formula & space group & measured & theory & remark & top zone-centre optical mode [cm^-1] \\
\hline
Cs2SnSe3 & C2/m & - & r²SCAN+rVV10 & without LO-TO splitting & 269 \\
TlLuTe2 & No. 166 & - & r²SCAN+rVV10 & without LO-TO splitting & 141 \\
lithium indium oxide (LiInO2) & No. 141 & - & GGA-PBE & without LO-TO splitting & 528 \\
palladium thiophosphate (Pd3P2S8) & No. 164 & highest zone-centre phonon = 720 cm⁻¹ (Raman) & r²SCAN+rVV10 & without LO-TO splitting & 717 \\
CsY(SeO3)2 & No. 205 & - & r²SCAN & without LO-TO splitting & 869 \\
Na2TiS3 & C2/m & - & r²SCAN+rVV10 & without LO-TO splitting & 343 \\
scheelite-type lutetium orthovanadate & No. 88 & highest zone-centre phonon = 830 cm⁻¹ (Raman) & r²SCAN & without LO-TO splitting & 843 \\
Ca3PN & No. 167 & - & r²SCAN & without LO-TO splitting & 466 \\
Zn2Te3O8 & C2/c & - & HSE & without LO-TO splitting & 777 \\
cesium strontium bromide (CsSrBr3) & No. 62 & - & r²SCAN+rVV10 & without LO-TO splitting & 167 \\
LiThCuAs2 & No. 156 & - & r²SCAN & without LO-TO splitting & 427 \\
wurtzite lithium chloride & - & LiCl (Fm-3m): highest zone-centre phonon = 201 cm⁻¹ (film, far-infrared transmission) & r²SCAN & without LO-TO splitting & 375 \\